Computed values

DFT (PBEsol) predicts that ordered CdS0.5Se0.5 (Pm, no. 6) (uniaxially strained by -1.5% along [100]) has a volume of 26 Å³/atom.
MACE-MPA-0+D3(BJ) (machine-learned potential) predicts that ordered AlAs0.5Sb0.5 (R3m, no. 160) has a volume of 25 Å³/atom.
PET-OMAD-S (machine-learned potential) gives PbSnTe2 (R-3m) a volume of 32 Å³/atom.
DFT (PBEsol) predicts that TiCrC2 (R-3m, no. 166) ((0001) biaxial strain, ε = +0.5%) has a volume of 9 Å³/atom.
PET-OMAD-S (machine-learned potential) gives orthorhombic Ba2SiO4 ((010) biaxial strain, ε = -1.5%) a volume of 15 Å³/atom. In the lab, unstrained Ba2SiO4 (Pnma) shows a volume of 15.84 Å³/atom (diffraction).
rVV10 predicts that 3R-MoTe2 has a volume of 27 Å³/atom. Measurements on MoTe2 (P63/mmc) find a volume of 24.96 Å³/atom (diffraction).
RPBE gives NiSi2 (Fm-3m, no. 225) a volume of 14 Å³/atom. When NiSi2 (Fm-3m) is measured, the volume is 13.17 Å³/atom (diffraction).
DFT (PBE) gives B1 CdO a volume of 14 Å³/atom. As measured, it has a volume of 12.94 Å³/atom (diffraction).
DFT (PBEsol) predicts that Fe6GaSi (P4/mmm) (at 10 GPa) has a volume of 11 Å³/atom.
DFT (PBE) predicts that Hf4NiSi (P4/mcc) has a volume of 18 Å³/atom.
PBE+U gives Eu3AlO4F (I4/mcm, no. 140) a volume of 15 Å³/atom.
r2SCAN meta-GGA gives La2NiO4 (Fmmm, no. 69) a volume of 13 Å³/atom. When La2NiO4 (Cmce) is measured, the volume is 13.44 Å³/atom (diffraction).
DFT (PBEsol) predicts that ordered Mg0.75Zn0.25S (C2/m, no. 12) has a volume of 17 Å³/atom.
PET-OMAD-S (machine-learned potential) predicts that ordered Sn0.1Ge0.1Si0.8 (R3m, no. 160) ((0001) biaxial strain, ε = -0.75%) has a volume of 21 Å³/atom.
DFT (PBE) gives FeB-type HfSi (Pnma) a volume of 17 Å³/atom. Experimentally, it has a volume of 16.97 Å³/atom (diffraction).
DFT-LDA predicts that 2H-GaP has a volume of 20 Å³/atom. In the lab, GaP (F-43m) shows a volume of 20.24 Å³/atom (diffraction).
MACE-MPA-0 (machine-learned potential) gives Ca6BiSiN2 (Fm-3m, no. 225) a volume of 24 Å³/atom.
r2SCAN+D3(BJ) gives SnSi2O6 (C2) a volume of 14 Å³/atom.
PBEsol+D3(BJ)-ATM gives zinc-blende BeS (F-43m) (-3% uniaxial strain along [001]) a volume of 14 Å³/atom.
DFT (PBEsol) predicts that Y2O2Se (P-3m1) (-1% uniaxial strain along [0001]) has a volume of 17 Å³/atom.
DFT (PBE) gives CaMgSi (Pnma, no. 62) (uniaxially strained by +0.8% along [001]) a volume of 23 Å³/atom. Experiment gives unstrained CaMgSi (Pnma) a volume of 22.93 Å³/atom (296 K, diffraction).
DFT (PBEsol) gives SrFePt (Imma, no. 74) (uniaxially strained by -1.2% along [100]) a volume of 18 Å³/atom.
r2SCAN meta-GGA predicts that hexagonal Na3Sb (uniaxially strained by +1% along [1-100]) has a volume of 29 Å³/atom. Experiment gives unstrained Na3Sb (P63/mmc) a volume of 29.48 Å³/atom (diffraction).
DFT (PBEsol) predicts that In2Ga2P3Sb (Amm2, no. 38) has a volume of 25 Å³/atom.